Within DFT-r2SCAN, Ga₅P₃As₂ (No. 8) is found to have a cell length a of 12.98 angstrom, a lattice parameter b of 3.914 angstrom and a c-axis lattice parameter of 9.587 angstrom.
Within DFT-HSE06, a Te-on-Mo substitution in wolframite-type MgMoO₄ (12.5% Te) is found to have a cell length a of 4.690 angstrom, a lattice parameter b of 5.688 angstrom, a c-axis lattice parameter of 4.894 angstrom, an average distance from the impurity site to the 4 nearest atoms of 1.885 angstrom and a ΔV/V (per-atom volumes) of 0.232 %.
Within DFT-r2SCAN, Al substituting for Ga in BaRh2GaAs (I4mm) (1 in 5) is found to have a cell length a of 4.205 angstrom, a c-axis lattice parameter of 12.09 angstrom, an average distance from the impurity site to the 4 nearest atoms of 2.414 angstrom and a ΔV/V (per-atom volumes) of 0.049 %.
A La-on-Sr substitution in Sr₂PdTeO₆ (No. 12) (1 in 6) was studied in DFT-r2SCAN, where its cell length a equals 10.63 angstrom, its lattice parameter b equals 5.457 angstrom, its c-axis lattice parameter equals 5.166 angstrom, its average distance from the impurity site to the 8 nearest atoms equals 2.598 angstrom and its ΔV/V (per-atom volumes) equals 1.037 %.
A Ga-on-Si substitution (site 8 of 8) in Hf₃W₂Ti₃Si₈ (No. 6) (1 in 16) was studied in DFT-r2SCAN, where its cell length a equals 6.542 angstrom, its lattice parameter b equals 3.733 angstrom, its c-axis lattice parameter equals 10.09 angstrom, its average distance from the impurity site to the 9 nearest atoms equals 2.653 angstrom and its ΔV/V (per-atom volumes) equals 0.545 %.
Zn substituting for Sn (site 2 of 3) in La4GaSn3 (Pmm2) (1 in 12) was studied in DFT-r2SCAN, where its cell length a equals 4.408 angstrom, its lattice parameter b equals 4.785 angstrom, its c-axis lattice parameter equals 11.84 angstrom, its average distance from the impurity site to the 2 nearest atoms equals 2.714 angstrom and its ΔV/V (per-atom volumes) equals -0.658 %.
Zr₆PdTe₂ (No. 189) was studied in DFT-r2SCAN, where its cell length a equals 7.774 angstrom, its c-axis lattice parameter equals 3.765 angstrom, its density ρ equals 7.661 g/cm3, its average nearest-neighbour interatomic distance equals 2.863 angstrom and its minimum interatomic distance equals 2.695 angstrom.
Au substituting for Mg (14-fold site) in Mg3Ag4Al (I4/mmm) (6.67% Au) was studied in DFT-r2SCAN, where its cell length a equals 4.588 angstrom, its c-axis lattice parameter equals 13.18 angstrom, its average distance from the impurity site to the 14 nearest atoms equals 3.028 angstrom and its ΔV/V (per-atom volumes) equals -0.428 %.
A Sb-on-Ta substitution in hexagonal Ta₂N (No. 162) (1 in 18) was studied in DFT-r2SCAN, where its cell length a equals 5.329 angstrom, its c-axis lattice parameter equals 4.935 angstrom, its average distance from the impurity site to the 3 nearest atoms equals 2.431 angstrom and its ΔV/V (per-atom volumes) equals 1.626 %.
LiLa2ReO6 (P21/c) was studied in DFT-r2SCAN, where its cell length a equals 5.605 angstrom, its lattice parameter b equals 5.715 angstrom, its c-axis lattice parameter equals 9.550 angstrom, its density ρ equals 7.527 g/cm3, its average nearest-neighbour interatomic distance equals 2.064 angstrom and its lattice angle β of the conventional cell equals 125.1 degrees. Measurements on it find a = 5.583, b = 5.676 Å (295 K, powder diffraction, on the paper's own axes).
Within DFT-r2SCAN, a Cd-on-Sc substitution in Sc₃TiN₄ (No. 221) (8.33% Cd) is found to have a cell length a of 4.452 angstrom, an average distance from the impurity site to the 6 nearest atoms of 2.321 angstrom and a ΔV/V (per-atom volumes) of 1.243 %.
Within DFT-r2SCAN, a W-on-Zr substitution in ZrTi₂NiSi₄ (No. 6) (1 in 4) is found to have a cell length a of 5.026 angstrom, a lattice parameter b of 3.710 angstrom, a c-axis lattice parameter of 6.295 angstrom, an average distance from the impurity site to the 14 nearest atoms of 2.912 angstrom and a ΔV/V (per-atom volumes) of -1.704 %.
Within DFT-r2SCAN, a P-on-Ge substitution (site 5 of 6) in Ge₆C (No. 12) (1 in 24) is found to have a cell length a of 16.40 angstrom, a lattice parameter b of 3.838 angstrom, a c-axis lattice parameter of 9.274 angstrom, an average distance from the impurity site to the 4 nearest atoms of 2.380 angstrom and a ΔV/V (per-atom volumes) of -0.363 %.
A N-on-O substitution in AmO₂ (No. 225) (1 in 16) was studied in DFT-PBEsol, where its cell length a equals 5.319 angstrom, its average distance from the impurity site to the 4 nearest atoms equals 2.280 angstrom and its ΔV/V (per-atom volumes) equals -0.473 %.
Within r²SCAN+D3(BJ), Nb substituting for Ta in ZrTaSe2Te2 (P-3m1) (8.33% Nb) (remark: doubtful: the cells may differ in a second way, such as a distortion that only some of them made, so their differences needn't come from the stated change) is found to have a cell length a of 3.734 angstrom, a c-axis lattice parameter of 13.00 angstrom, an average distance from the impurity site to the 6 nearest atoms of 2.832 angstrom and a ΔV/V (per-atom volumes) of 0.064 %.
Within r²SCAN+D3(BJ), a Te-on-Se substitution (site 1 of 3) in TaSn₃S₄Se₄ (No. 6) (1 in 8) is found to have a cell length a of 6.100 angstrom, a lattice parameter b of 7.555 angstrom, a c-axis lattice parameter of 6.499 angstrom, an average distance from the impurity site to the 3 nearest atoms of 2.878 angstrom and a ΔV/V (per-atom volumes) of 1.743 %.
InAlI₄ (No. 11) was studied in r²SCAN+rVV10, where its cell length a equals 7.077 angstrom, its lattice parameter b equals 11.66 angstrom and its c-axis lattice parameter equals 12.01 angstrom.
Within DFT-r2SCAN, CaZrIr₄Si₄ (No. 123) is found to have a cell length a of 4.024 angstrom and a c-axis lattice parameter of 9.898 angstrom.
Pd₈In₂Bi (No. 123) was studied in DFT-r2SCAN, where its cell length a equals 4.029 angstrom and its c-axis lattice parameter equals 11.66 angstrom.
A Zn-on-As substitution (7-fold site) in Sc₃As₂ (No. 62) (1 in 16) was studied in DFT-r2SCAN, where its cell length a equals 7.141 angstrom, its lattice parameter b equals 3.883 angstrom, its c-axis lattice parameter equals 14.79 angstrom, its average distance from the impurity site to the 7 nearest atoms equals 2.788 angstrom and its ΔV/V (per-atom volumes) equals 0.257 %.
Within DFT-r2SCAN, a Cd-on-Au substitution (site 2 of 2) in MgAu₆Ag (No. 187) (1 in 18) is found to have a cell length a of 5.809 angstrom, a c-axis lattice parameter of 4.793 angstrom, an average distance from the impurity site to the 12 nearest atoms of 2.930 angstrom and a ΔV/V (per-atom volumes) of 0.566 %.
Within DFT-PBEsol, a Cu-on-Ni substitution in Rh₇Ni (No. 225) (1 in 4) is found to have a cell length a of 7.512 angstrom, an average distance from the impurity site to the 12 nearest atoms of 2.671 angstrom and a ΔV/V (per-atom volumes) of 0.220 %.
Within DFT-r2SCAN, an As-on-Cu substitution in stannite-type Cu₂ZnGeSe₄ (1 in 8) is found to have a cell length a of 5.647 angstrom, a c-axis lattice parameter of 11.39 angstrom, an average distance from the impurity site to the 4 nearest atoms of 2.617 angstrom and a ΔV/V (per-atom volumes) of 4.246 %.
BaSr₃Zn₂ (No. 12) was studied in DFT-r2SCAN, where its cell length a equals 19.60 angstrom, its lattice parameter b equals 4.507 angstrom and its c-axis lattice parameter equals 13.85 angstrom.
An As-on-Ga substitution in hexagonal InGaO₃ (No. 194) (1 in 6) was studied in DFT-HSE06, where its cell length a equals 3.346 angstrom, its c-axis lattice parameter equals 12.14 angstrom, its average distance from the impurity site to the 5 nearest atoms equals 2.051 angstrom and its ΔV/V (per-atom volumes) equals 2.229 %.
Within DFT-r2SCAN, a Cu-on-Cd substitution (site 1 of 3) in Mg₂Cd₃STe₄ (No. 8) (1 in 9) is found to have a cell length a of 14.87 angstrom, a lattice parameter b of 4.435 angstrom, a c-axis lattice parameter of 10.98 angstrom, an average distance from the impurity site to the 4 nearest atoms of 2.538 angstrom and a ΔV/V (per-atom volumes) of -2.181 %.
A Nb-on-Ti substitution (next to 1 Pd and 13 Ti) in Ti₄Pd (No. 139) (1 in 20) was studied in DFT-r2SCAN, where its cell length a equals 3.131 angstrom, its c-axis lattice parameter equals 16.79 angstrom, its average distance from the impurity site to the 14 nearest atoms equals 3.012 angstrom and its ΔV/V (per-atom volumes) equals -0.037 %.
La2ScPt3Si4 (P-4m2) was studied in DFT-r2SCAN, where its cell length a equals 4.263 angstrom and its c-axis lattice parameter equals 10.58 angstrom.
Y₃Sc₄InN₈ (No. 8) was studied in DFT-r2SCAN, where its cell length a equals 21.63 angstrom, its lattice parameter b equals 3.310 angstrom and its c-axis lattice parameter equals 5.736 angstrom.
Zn substituting for Cd in CsCdBr3 (P63/mmc) (1 in 12) was studied in DFT-HSE06, where its cell length a equals 7.832 angstrom, its c-axis lattice parameter equals 6.825 angstrom, its average distance from the impurity site to the 6 nearest atoms equals 2.655 angstrom and its ΔV/V (per-atom volumes) equals -0.673 %.
Ca substituting for La in LaMnF5 (C2/c) (1 in 4) was studied in DFT-r2SCAN (remark: not the ground state), where its cell length a equals 9.312 angstrom, its lattice parameter b equals 6.903 angstrom, its c-axis lattice parameter equals 7.842 angstrom, its average distance from the impurity site to the 7 nearest atoms equals 2.342 angstrom and its ΔV/V (per-atom volumes) equals -5.026 %.
Within DFT-r2SCAN, Nb₂MoSi₂ (No. 127) is found to have a cell length a of 6.586 angstrom, a c-axis lattice parameter of 3.533 angstrom, a density ρ of 7.324 g/cm3, an average nearest-neighbour interatomic distance of 2.511 angstrom and an average nearest-neighbor distance around Nb (CN = 6) of 2.631 angstrom.